Crystal  Space group  System  Method  Computed energy band gap [eV]  experiment
Au2AgCuIn2  P-4m2  -  r2SCAN+SOC  0.00  -
CoMo3  Immm  -  HISS  0.00  -
2H-WSe2  -  -  LDA (VWN)  0.94  band gap 1.2 eV (indirect)
Ba2Y2LiAg3  I4mm  ε = -1.5% along [001], all other strain components zero  LAK  0.00  -
KAl2BiO6  R3  under an applied pressure of 8 GPa  hybrid DFT (HSE06)  1.62  -
H  I4/mmm  -  DFT-LDA  7.19  H2 (solid, P63/mmc): optical gap 10.9 eV (electronic excitation threshold at zero pressure)
wurtzite AlN  P63mc  -  HSE12s  5.82  band gap 6.2 eV (wurtzite, 298 K)
BaZnO2  P3121  [1-100] axis strained uniaxially by -3%  hybrid DFT (HSE06)  3.93  -
HfGe3O8  P2/m  cell parameters taken from HfTi3O8  r2SCAN+D3(BJ)  1.63  -
YAgSn  P-6m2  -  rSCAN  0.00  -
LiNO2  Imm2  -  DFT-LDA  1.88  -
MgZr2Rh  P4mm  +1% uniaxial strain along [110]  DFT (PBEsol)  0.00  -
Na2SbO3F  I4mm  -  hybrid DFT (HSE06)  3.28  -
CuInTe2  Cm  -  hybrid DFT (HSE06)  0.00  CuInTe2 (I-42d): band gap 0.95 eV
stannite-type Cu2ZnSnS4  -  [100] axis strained uniaxially by +0.75%  r2SCANh  1.05  -
Al4N3Sb  Cm  -  DFT-LDA  0.00  -
Hg2Zn3Se4Te  R3m  under an applied pressure of 2 GPa  DFT (r2SCAN)  0.22  -
RuRh2In  Fm-3m  -  DFT (PBEsol)  0.00  -
TiSeTe  P-3m1  -  hybrid DFT (HSE06)  0.00  -
Ba2ZrGeO6  P4/mmm  cell parameters taken from Ba2ZrSnO6  hybrid DFT (HSE06)  2.75  -
Mg2SSe  R-3m  -  RS-DDH  3.10  -
Sc3In2GaN6  P3m1  -  hybrid DFT (HSE06)  2.27  -
LuSnO2  C2/m  -  DFT (PBEsol)  0.00  -
Si2GeGa  Cm  -  DFT (r2SCAN)  0.00  -
L10 PtMn  -  ε = +1.6% along [001], all other strain components zero  DFT (r2SCAN)  0.00  unstrained PtMn (P4/mmm): band gap 0 eV (metallic, no gap)
GaAlB2Sb4  Cm  -  TPSSh  0.62  -
CdSiN2  I-42d  -  DFT-LDA  1.80  -
Si3Ge2Sn  I-4m2  [001] axis strained uniaxially by +2.4%  hybrid DFT (HSE06)  0.76  -
BaCF  C2/m  +2.4% biaxial strain in the (001) plane, other dimensions held  WC  3.26  -
InAl2P3  Imm2  -  hybrid DFT (HSE06)  2.23  -
CaIn2GaAl  I-4m2  -  hybrid DFT (HSE06)  0.00  -
Ta2Si  P-3m1  -3% biaxial strain in (10-10), no Poisson relaxation  mBEEF  0.00  unstrained Ta2Si (I4/mcm): band gap 0 eV (metallic, no gap)